DFT results

Compound & Space group & Case & Method & Remark & Calculated VBM–CBM gap [eV] & expt. \\
\hline
Cd3 Se2 Te4 Zn3 & P3m1 & +1% uniaxial strain along [1-100] & GGA-PBE & - & 0.19 & - \\
Al1 Cu1 Ni1 & F-43m & - & r²SCAN & - & 0.00 & - \\
ordered Ga$_{1.5}$Al$_{0.5}$O$_{3}$ & Cm & - & GGA-PBE & - & 2.42 & Ga1.5Al0.5O3 (alloy, monoclinic beta, C2/m): band gap = 5.15 eV (film, XPS energy loss onset) \\
Ag1 Au1 Pd4 Sn4 & Pm & +3% shear strain between [100] and [010] & optB88-vdW & - & 0.00 & - \\
B2 ScCd & Pm-3m & - & PBEsol+SOC & - & 0.00 & - \\
zinc-blende aluminum nitride & - & on the lattice of GaN & LDA & - & 3.20 & unstrained AlN (zinc blende, F-43m): band gap = 5.34 eV (indirect) \\
As1 In3 N1 P1 & P3m1 & - & LDA & - & 0.00 & - \\
Fe2 Ni8 Pd1 Pt1 & P2/m & - & LDA & - & 0.00 & - \\
ordered SnS$_{0.5}$Se$_{0.5}$ & Amm2 & -1% biaxial strain in the (001) plane & TASK & doubtful & 0.65 & - \\
As1 F4 Li1 & Cmmm & at 8 GPa & BLYP & - & 2.38 & - \\
TaPtAs2Cl2 & Pm & on the lattice of TaPtAs2Br2 & PBE+D3(BJ) & - & 0.00 & - \\
Cr2MoN3 & Immm & - & r²SCAN & doubtful & 0.00 & - \\
N8 Sn3 Zr3 & R-3m & - & WC & - & 1.66 & - \\
ordered W$_{0.5}$Mo$_{0.5}$S$_{0.5}$Se$_{1.5}$ & Cm & +5.4% shear strain between [010] and [100] & GW (G0W0 from PBEsol) & doubtful: the k-points may have missed a band edge, or a crossing of bands & 1.12 & - \\
ZnSiO3 & C2/m & +1% uniaxial strain along [010] & GGA-PBE & - & 2.72 & - \\
SiSbAsO7 & P63 & +0.8% biaxial strain in the (11-20) plane & GGA-PBE & - & 2.03 & - \\